Sr2RuGa [R3m] by HSE06 hybrid DFT => calculated energy gap 0.00 eV
bismuth niobate [P2/c, no. 13] by HSE06 hybrid DFT => average volume per atom 13.2 Å3/atom; vs measured: BiNbO4 (P-1): volume = 13.55 Å³/atom (diffraction)
KLi2F3 [Immm], -0.8% biaxial strain in the (010) plane by HISS => calculated energy gap 10.74 eV
LuInTa2O8 [Cm, no. 8] by SCAN+rVV10 (remark: doubtful) => effective mass of electrons 1.33 m₀
Y2Sc2AlN5 [R3m], -1% uniaxial strain along [1-100] by HSE06 hybrid DFT => lowest zone-center optical phonon frequency (negative if imaginary) 104.6 cm^-1
SrCdSn2P4 [I-4, no. 82] by WC (remark: doubtful: it includes the strain energy of another functional's geometry) => formation energy -0.22 eV atom⁻¹
Li6SbAs [P4/mmm, no. 123], 1/1 SL by r2SCAN meta-GGA => average volume per atom 15.8 Å3/atom
RbGaH4 [F-43m, no. 216], in the CsGaH4 lattice by HSE06 hybrid DFT => calculated Eg (direct) 6.006 eV
Ti4CAs2N [P-3m1, no. 164] by DFT-LDA (remark: doubtful: it includes the strain energy of another functional's geometry) => formation energy -1.28 eV atom⁻¹
NaLi3Cl2I2 [C2] by DFT (PBEsol) => lowest zone-center optical phonon frequency (negative if imaginary) 47.02 cm^-1, average ε∞ 2.897, zero-frequency electronic refractive index (directional average) 1.702
TaPd5 [P2/m] by DFT (PBEsol) => N(E) within ~0.4 eV of EF 0.536 states/eV per atom
PdNiGe [P4/nmm, no. 129] by r2SCAN+rVV10 => average volume per atom 13.3 Å3/atom
AgBC4PN3 [R3m, no. 160] by DFT (PBEsol) => reciprocal of the direction-averaged inverse hole effective mass 2.165 m₀, GH 4.35 GPa, Young's modulus E in the Hill approximation 12.61 GPa, maximum zone-centre vibrational frequency of the computational cell 2267 cm^-1, Poisson's ratio (Voigt–Reuss–Hill average) 0.450, longitudinal acoustic velocity (polycrystalline average) 4.882 km/s
Ag3TaSe2Te2 [Cmm2] by evGW0@r2SCAN => calculated Eg (direct) 3.007 eV
TiNbRu4Rh2Al4 [C2/m, no. 12] by rev-vdW-DF2 => N(E) within ~0.4 eV of EF 0.309 states/eV per atom, E_mix (ref. TiRu2RhAl2 and NbRu2RhAl2, both Cmmm) -8.821 meV per atom
Sc4BiSb3Se4 [I4mm, no. 107] by PET-OMat-S (machine-learned potential) => average volume per atom 24.7 Å3/atom
calcium oxide [P42/mnm, no. 136] by DFT (PBEsol) => lowest zone-center optical phonon frequency (negative if imaginary) 72.47 cm^-1
Pt2AgCu5 [I4/mmm, no. 139] by r2SCAN+SOC => N(E) within ~0.2 eV of EF 0.364 states/eV per atom
tetradymite (Bi2Te2S) [R-3m, no. 166], +3.6% shear deformation between [11-20] and [0001] by r2SCAN+rVV10 => lowest zone-center optical phonon frequency (negative if imaginary) 34.80 cm^-1
In3Ga2P3As2 [Imm2], -1% biaxial strain in the (001) plane by r2SCAN meta-GGA => calculated energy gap 0.82 eV
Hg3WN4 [I-42m, no. 121] by DFT-LDA => N(E) within ~0.2 eV of EF 0.144 states/eV per atom
In2Bi2S5 [P-3m1, no. 164] by HSE06+D3(BJ) => formation energy -0.49 eV atom⁻¹
Rb2LiIrI6 [P-3m1, no. 164] by vdW-DF2 (remark: doubtful) => reciprocal of the direction-averaged inverse hole effective mass 2.220 m₀
MgSc2Se [R-3m, no. 166] by vdW-DF3-opt1 => N(E) within ~0.2 eV of EF 0.735 states/eV per atom, mean Fermi velocity ⟨vF⟩ 2.858 10⁵ m/s
NbW [Cmme, no. 67] by DFT (PBEsol) => average volume per atom 16.5 Å3/atom
SrPt2B2N [I4/mmm, no. 139], at a pressure of 5 GPa by mBEEF => N(E) within ~0.2 eV of EF 0.228 states/eV per atom
NaIn2I3 [Immm, no. 71] by DFT-LDA (remark: without LO-TO splitting) => highest optical phonon frequency at Γ 140 cm^-1
In2AlGaAs2Sb2 [Pm, no. 6] by HSE06 hybrid DFT => lowest zone-center optical phonon frequency (negative if imaginary) 46.86 cm^-1
Ag2GeTe2O [Cmc21, no. 36] by DFT (PBEsol) => formation energy -0.38 eV atom⁻¹
BaScSb [P4/nmm, no. 129] by DFT-LDA => N(E) within ~0.2 eV of EF 1.511 states/eV per atom
Nb3MoRu2 [Cmmm, no. 65] by r2SCAN meta-GGA => calculated energy gap 0.00 eV
Ca10CuAg [I4/mmm, no. 139], (110)-plane biaxial strain: +2.4% by PET-OMat-S (machine-learned potential) => lowest zone-center optical phonon frequency (negative if imaginary) 41.92 cm^-1